Simulation summary

| crystal | symmetry | case | functional | remark | result | lab value |
|---|---|---|---|---|---|---|
| In2GaAs3 | Cm, no. 8 | - | GGA-PBE | - | mean As-site bond distance (CN = 4) 2.618 Å | - |
| MgZnO2 | R-3m | -3% uniaxial strain along [0001] | GGA-PBEsol | - | cell length a 3.030 Å; unit cell dimension c 14.18 Å; mass density 5.376 g cm⁻³; average nearest-neighbor distance ⟨dNN⟩ 2.102 Å; shortest bond length from O to its first coordination sphere 2.093 Å; maximum first-shell O–neighbour separation r_max 2.129 Å | - |
| LaSc2S4Br | P4/mmm, no. 123 | +3% shear strain between [001] and [100] | HSE | - | computed bandgap energy 1.5 eV | - |
| MgBe2As2 | P-3m1, no. 164 | - | CHGNet 0.3.0 (machine-learned potential) | - | VRH shear modulus G 12.63 GPa; isotropic Young's modulus in the Voigt–Reuss–Hill (VRH) scheme 36.11 GPa; elastic stiffness c11 116.5 GPa; elastic stiffness c12 66.78 GPa; elastic stiffness c13 71.49 GPa; elastic stiffness c33 119.3 GPa | - |
| WC-type molybdenum phosphide | - | -1.5% biaxial strain in the (0001) plane | CHGNet 0.3.0 (machine-learned potential) | - | volume per atom 14 Å3/atom | unstrained MoP (P-6m2): volume 14.35 Å³/atom (diffraction) |
| ordered Ta0.5Nb0.5C | Pmm2, no. 25 | - | GGA-PBE | - | volume per atom 12 Å3/atom | - |
| Lu2Si3O9 | P63/mcm | - | MACE-MPA-0 (machine-learned potential) | - | VRH shear modulus G 49.95 GPa; isotropic Young's modulus in the Voigt–Reuss–Hill (VRH) scheme 133.6 GPa; νH 0.337; longitudinal sound speed in the polycrystalline material 6.221 km s⁻¹; transverse acoustic velocity vT in polycrystalline form 3.083 km s⁻¹; θD from elastic constants 437.6 K | - |
| MnHgSSe | R3m, no. 160 | - | PW91 | not the ground state | volume per atom 26 Å3/atom | - |
| ordered CdMnP0.5As0.5 | P4mm, no. 99 | - | MACE-MPA-0 (machine-learned potential) | - | formation energy from the elements -0.1 eV per atom | - |
| wurtzite indium(III) phosphide | - | - | GFN1-xTB (tight binding) | - | bulk modulus B 68 GPa | InP (cubic, F-43m): bulk modulus 71 GPa |
| Ba2CuO2Te | P4/mmm | +0.5% uniaxial strain along [001] | GGA-PBE | - | ⟨ε⊥⟩ -0.076 % | - |
| PbFBr | P4/nmm | on the lattice of PbFCl | HSE06@PBE | - | computed bandgap energy 3.4 eV | - |
| arsenic(III) sulfide (As2S3) | - | two-dimensional crystal | GGA-PBEsol | - | ionization energy 5.8 eV | - |
| half-Heusler LiAuSb | - | +3% uniaxial strain along [110] | PET-MAD-S 1.6 (machine-learned potential) | - | E(ε) − E(0) 1.414 meV/atom; uniaxial normal stress (compression negative) 0.751 GPa | - |
| Ta2O5 | Pmmn | - | GGA-PBE | - | electron band mass 0.41 m_0 | - |
| Y3Al2 | P4_2/mnm, no. 136 | +1.2% uniaxial strain along [001] | GGA-PBE | - | ⟨ε⊥⟩ -0.329 % | - |